DFT results

Ge4SSe2Te [Pm] by B3PW91 => computed bandgap 1.5 eV
barium hafnium rhenium oxide (Ba2HfReO6) [P4/mmm], shear strain of +3.38% between the [110] and [001] directions by DFT (LDA) => computed bandgap 0.0 eV
zirconium hafnium oxide (ZrHf3O8) [C222], under biaxial strain of +2% in the (010) plane by HSE06@PBE => computed bandgap 5.9 eV
sodium yttrium scandium sulfide (NaY2ScS4) [C2/m], uniaxial [010] strain of +3% by DFT-PBE => computed bandgap 0.0 eV
dyscrasite (Ag3Sb) [Pmm2], shear strain of +4.5% between the [001] and [010] directions by DFT-PBE => computed bandgap 0.0 eV [measured: unstrained Ag3Sb (phase not stated): band gap 0 eV (metallic, no gap)]
MgCdPbGeO6 [R3] by DFT (r2SCAN) => computed bandgap 1.0 eV
lanthanum scandium aluminum oxide (LaScAl2O6) [P4/mmm], in the unit cell of LaYAl2O6 by DFT (r2SCAN) => computed bandgap 2.3 eV
InAlPSb [R3m], +1% biaxial strain in the (0001) plane by hybrid DFT (HSE06) => computed bandgap 0.6 eV
Ga6Al2NP7 [Pm], ε_biax = +1.6% in the (100) plane, all other strains zero by HSE06@PBE => computed bandgap 1.4 eV
CdHgMg2Se4 [Pmm2], +4.5% shear strain between [010] and [100] by HSE06@PBE => computed bandgap 1.7 eV
HfVMo2N4 [Pmm2] by DFT (r2SCAN) => computed bandgap 0.0 eV
wurtzite indium nitride [P6_3mc] by B3LYP => computed bandgap 1.0 eV [measured: band gap 0.7 eV (photoluminescence)]
epsilon-tantalum nitride [P-62m], uniaxial [0001] strain of +1.6% by DFT-PBE => computed bandgap 0.0 eV [measured: unstrained TaN (ε, hexagonal, P-62m): band gap 0 eV (a metal, no gap)]
yttrium scandium aluminum nitride (YScAlN3) [P3m1] by GW (G0W0 from LDA) => computed bandgap 1.2 eV
beta-silicon nitride [P6_3/m], shear strain of +1.5% between the [1-100] and [11-20] directions by DFT (LDA) => computed bandgap 4.0 eV [measured: unstrained Si3N4 (amorphous): band gap 5.0 eV (298 K)]
rock-salt sodium bromide, under biaxial strain of +1.5% in the (001) plane by hybrid DFT (HSE06) => computed bandgap 5.4 eV [measured: unstrained NaBr (Fm-3m): band gap 7.1 eV]
tantalum niobium carbide (TaNbC2) [P-6], in the unit cell of TaNbN2 by LAK => computed bandgap 0.0 eV
rutile germanium dioxide, shear strain of +6.75% between the [100] and [001] directions by PW91 => computed bandgap 1.2 eV [measured: unstrained GeO2 (rutile, P42/mnm): band gap 4.68 eV (10 K, optical absorption)]
NiAs-type IrSn [P63/mmc] by SCAN => computed bandgap 0.0 eV
FeTeSe [Pmn2_1], under biaxial strain of +1% in the (001) plane by GLLB-SC => computed bandgap 0.6 eV
FeTaS2Se2 [P-6m2] by rVV10 => computed bandgap 0.0 eV
FeCo2PtNi4 [P-4m2] by LDA (VWN) => computed bandgap 0.0 eV
TiBr3, sheet, +1.5% biaxial strain in its plane by DFT (LDA) => computed bandgap 0.0 eV
YScSi2O7 [C2], shear strain of +1.8% between the [010] and [100] directions by DFT-PBEsol => computed bandgap 4.8 eV